Ga3InP3As (space group Cm, monoclinic), Sb_P center (site 2 of 4), site fraction 1/12 / HSE06 hybrid DFT / calculated largest gap near E_F: 1.599 eV / calculated electronic gap between occupied and empty levels: 1.599 eV
Mo2S3Se (space group R3m), I substituting for Se (site 1 of 2), 1 in 6 / r2SCAN0 (remark: doubtful: the run may have ended in a false, metastable or unconverged electronic or spin state) / calculated largest gap near E_F: 0.339 eV / calculated electronic gap between occupied and empty levels: 0.000 eV / net spin magnetization integrated over the cell: 0.500 μ_B / highest spin moment of any atom: 0.180 μ_B; vs lab value: Mo2S3Se (alloy, P63/mmc): optical gap 1.79 eV (1 layer, photoluminescence)
2H-molybdenum(IV) sulfide (space group P6_3/mmc, hexagonal) / HSE06+D3(BJ) / calculated largest gap near E_F: 1.473 eV / calculated electronic gap between occupied and empty levels: 1.473 eV
MgZnSnO4 (space group Cm), S substituting for O (site 5 of 6), 1 in 16 / DFT-LDA / calculated largest gap near E_F: 0.285 eV / calculated electronic gap between occupied and empty levels: 0.000 eV
Co3CrMg2S8 (space group R-3m, rhombohedral), neutral Cr_Co center, 28-atom supercell / r2SCAN meta-GGA (remark: not the ground state) / calculated largest gap near E_F: 1.022 eV / calculated electronic gap between occupied and empty levels: 1.022 eV
VNbO5 (space group Pmn2_1, orthorhombic), Hf_Nb center, 25% Hf-doped / HISS / calculated largest gap near E_F: 3.929 eV / calculated electronic gap between occupied and empty levels: 3.929 eV / net spin magnetization integrated over the cell: 1 μ_B / highest spin moment of any atom: 0.869 μ_B
Na2SVO4F3 (space group P-1, triclinic), neutral Vac_V center (site 1 of 2), 44-atom supercell / HSE06 hybrid DFT / calculated largest gap near E_F: 2.507 eV / calculated electronic gap between occupied and empty levels: 2.507 eV / net spin magnetization integrated over the cell: 3 μ_B / highest spin moment of any atom: 0.843 μ_B
Pd2SeS3 (space group P21), neutral S vacancy (site 1 of 3), 24-atom cell / HISS / calculated largest gap near E_F: 1.175 eV / calculated electronic gap between occupied and empty levels: 1.175 eV